Calculated properties

When Hf5C (R-3m) is calculated with r²SCAN+D3(BJ), the mean density of states in a window of roughly ±0.2 eV centred on E_F is 0.880 states/eV per atom. We ran DFT (r2SCAN) on Hf6W3Pd2Au (Cmmm) and found that its atomic volume is 18.4 A^3/atom. We ran rVV10 on In3Te4 (R-3m) (uniaxial [1-100] strain of +1.5%) and found that its mean density of states in a window of roughly ±0.2 eV centred on E_F is 0.287 states/eV per atom, its E(ε) − E(0) is 1.006 meV/atom and its uniaxial normal stress (compression negative) is 0.663 GPa. When MoWAl (Fmm2) is calculated with MACE-MPA-0 (machine-learned potential), the lowest optical-branch frequency at the BZ center (negative for an imaginary mode) is 92.31 cm-1. When Hf2NbSn (P4/mmm) is calculated with DFT (r2SCAN), the mean density of states in a window of roughly ±0.2 eV centred on E_F is 0.617 states/eV per atom and the mean magnitude of the group velocity on the Fermi surface is 4.244 10⁵ m/s. When In2GaAlSb4 (Pmm2) is calculated with DFT-PBEsol, the bulk modulus is 46 GPa. When MgNi2Sb (Fm-3m) is calculated with DFT (LDA) (remark: without LO-TO splitting), the highest phonon wavenumber at q = 0 (without LO–TO splitting) is 286 cm-1. We ran DFT (LDA) on AgAuS2 (C2/m) (uniaxial [100] strain of -1%) and found that its atomic volume is 18.4 A^3/atom. When LiSrCuCl3F3 (P1) is calculated with r²SCAN+D4 (remark: not the ground state), the E_f is -2.27 eV/atom. When CsNdS2 (P6_3/mmc) (pressurized to 1 GPa) is calculated with SOGGA, the maximum spin magnetic moment on a single atom is 2.899 μB. When Cs2SeI4 (I4/mmm) (+1.5% biaxial strain in the (001) plane) is calculated with TM, the theoretical min. direct gap is 1.756 eV. When MoSiGe (P3212) is calculated with optB88-vdW (remark: doubtful: the gap is so narrow that the bands may be crossed or inverted), the theoretical VBM–CBM gap is 0.05 eV. When Mg6Ga2N (Fm-3m) is calculated with MS2, the theoretical VBM–CBM gap is 0.00 eV. When Hf3Rh6Zn2Ga (Immm) (pressurized to 15 GPa) is calculated with TM, the atomic volume is 14.1 A^3/atom. When NiAgAl (Cmcm) is calculated with DFT-PBEsol, the atomic volume is 13.8 A^3/atom. Experimentally, unstrained Li2O (Fm-3m) has a band gap of 8.0 eV (single crystal). When Li2O (Fm-3m) (+1.5% uniaxial strain along [001]) is calculated with DSH, the theoretical VBM–CBM gap is 8.89 eV. When MgTiRhGa (F-43m) is calculated with DFT (LDA), the low-frequency dielectric constant is 38.8. When Zr2ZnAl3 (R-3m) is calculated with r²SCAN+SOC, the E_f is -0.59 eV/atom. When ZrMo2S8 (P-3m1) is calculated with r²SCAN+D3(BJ), the calculated density is 3.232 g/cm3, the mean nearest-neighbour distance is 2.200 Å, the unit-cell edge length a is 7.219 Å and the S-site bond distance averaged over the first neighbor shell is 2.182 Å. We ran hybrid DFT (HSE06) on CuAg (Pmmn) and found that its atomic volume is 15.1 A^3/atom. When hR24-WB3 (R-3m) is calculated with DFT-PBEsol (remark: without LO-TO splitting), the highest phonon wavenumber at q = 0 (without LO–TO splitting) is 980 cm-1. We ran r²SCAN+D3(BJ) on Sb2Se (P4/nmm) and found that its atomic volume is 28.2 A^3/atom. Experimentally, unstrained Al2Se3 (Cc) has a volume of 24.63 Å³/atom (diffraction). We ran PET-MAD-S 1.6 (machine-learned potential) on Al2Se3 (Cc) (-2% biaxial strain in the (001) plane) and found that its atomic volume is 24.5 A^3/atom. We ran DFT-PBEsol on Hf2MoIn (Cmmm) and found that its mean density of states in a window of roughly ±0.4 eV centred on E_F is 0.576 states/eV per atom.